Al2 Ge1 N4 Zn1 [I-42m] by r²SCAN+D4 -> magnetic moment 0.00 Bohr magnetons per atom
PaCl4F [I4/m] by DD-RSH-CAM with spin-orbit coupling -> calculated energy by which the lowest direct gap exceeds the band gap with the DD-RSH-CAM functional 0.12 eV
As2 Cu3 K1 [C2/m] by r²SCAN+rVV10 -> magnetic moment 0.00 Bohr magnetons per atom
LiSi2N3 [Cmc21], (010) surface by r2SCAN meta-GGA -> E_surf 2.12 J/m²
Be3 Pd2 Rh1 [P-3m1], (10-10) surface by r2SCAN meta-GGA -> E_vac − E_F 4.70 eV
CuMg2InS4 [I-42m] by HSE06 hybrid DFT -> aa component of the lattice thermal conductivity tensor at 300 K (phonon Boltzmann equation, DFT-HSE06) 8.10 W/mK, lattice thermal conductivity κ_b at 300 K from HSE06 BTE calculations 8.10 W/mK, lattice thermal cond. κ_latt ∥ c (T = 300 K, HSE06, Boltzmann eq.) 6.57 W/mK, κ-weighted median phonon MFP (HSE06, BTE, 300 K) 116.0 nm, HSE06-BTE average κ_lat at 300 K with no isotope scattering 7.66 W/mK, relative contribution of four-phonon processes to the scattering of heat-carrying modes at 300 K, from the Boltzmann transport equation with HSE06 16.3 %
F1 O2 Rb1 S1 [P2_1/m] by r²SCAN+rVV10 -> volume 18.4 Å³ per atom [experimental value: volume = 19.46 Å³/atom (diffraction)]
Mg2SeS [R3m] by HSE06+D3 -> calculated E_g 3.90 eV